DFT results

| formula | symmetry | case | method | mean atomic volume [Å^3/atom] | experimental value |
|---|---|---|---|---|---|
| GdCdAsO | P4/nmm | - | DFT-PBEsol | 18.7 | - |
| Ge2Zn2STe3 | P4/mmm | - | vdW-DF2 | 28.2 | - |
| Sc2CuAgO4 | C2/m | - | PET-MAD-S 1.6 (machine-learned potential) | 13.2 | - |
| montroydite (HgO) | Pnma | - | r2SCAN+D4 | 16.3 | volume = 16.07 Å³/atom (diffraction) |
| GeSi7 | P-4m2 | - | DFT-PBEsol | 20.4 | - |
| SiGe11 | C222 | - | DFT-r2SCAN | 22.6 | - |
| Pb2TeS | P4/mmm | - | DFT-PBEsol | 29.9 | - |
| CoZnAl2 | Cmcm | - | DFT-r2SCAN | 13.5 | - |
| rubidium dibromoiodide (RbIBr2) | R-3m | - | DFT-r2SCAN | 54.7 | - |
| Mg3Cd2ZnO6 | P3m1 | - | MACE-MPA-0+D3(BJ) (machine-learned potential) | 13.3 | - |
| AuMgBi | P3m1 | - | MACE-MPA-0 (machine-learned potential) | 24.1 | - |
| Ba3In4O9 | R32 | - | SevenNet-l3i5 (machine-learned potential) | 16.1 | - |
| NbPt2 | Fd-3m | - | vdW-DF | 17.4 | NbPt2 (Immm): volume = 15.60 Å³/atom (diffraction) |
| wurtzite HgS | P63mc | - | AM05 | 26.0 | HgS (F-43m): volume = 25.05 Å³/atom (diffraction) |
| K4OBr2 | I4/mmm | +1% uniaxial strain along [110] | DFT-r2SCAN | 31.4 | unstrained K4OBr2 (I4/mmm): volume = 31.25 Å³/atom (diffraction) |
| Y2CuZn4Ga3 | P-4m2 | under biaxial strain of +2% in the (100) plane | DFT-r2SCAN | 18.0 | - |
| CrMnRh4Al2 | P4/mmm | - | DFT-PBEsol | 13.3 | - |
| Rb2SbSeCl5 | I4mm | - | DFT-HSE06 | 31.8 | - |
| Al8As3Sb5 | R3m | under 4 GPa | DFT-r2SCAN | 25.5 | - |
| IrCu6 | Fmmm | - | DFT-r2SCAN | 12.2 | - |
| Fe5PtCoNi3 | P4mm | +1.6% biaxial strain in the (001) plane | DFT-PBEsol | 11.5 | - |
| HgCu8 | I4/mmm | - | DFT-HSE06 | 13.0 | - |
| Cs4K2SbP | P-6m2 | +1% uniaxial strain along [0001] | DFT-r2SCAN | 47.0 | - |
| BiTlF6 | Fm-3m | +2.4% [001] uniaxial strain | DFT-PBEsol | 21.8 | - |
| Sn3Ge4Si3 | Imm2 | - | DFT-PBEsol | 25.2 | - |
| Fe2AgGa3 | P4/mmm | AFM, alternating (110) planes | DFT-r2SCAN | 14.0 | - |
| cubic barium disilicide | - | under 3 GPa | DFT-PBEsol | 23.7 | BaSi2 (P-3m1) at ambient pressure: volume = 25.20 Å³/atom (diffraction) |
| TiNi2Zn | P4/mmm | - | DFT-HSE06 | 12.6 | - |
| Ta4SnC2Se | P-6m2 | +1.5% [1-100] uniaxial strain | PET-MAD-S 1.6 (machine-learned potential) | 15.3 | - |
| Ag2AsPO6 | C2/m | - | PET-MAD-S 1.6 (machine-learned potential) | 12.1 | - |
| Hf6CoGa2 | P-62m | under 8 GPa | DFT (LDA) | 17.0 | - |
| Na2ZnSnSSe3 | Cm | - | DFT-PBEsol | 24.8 | - |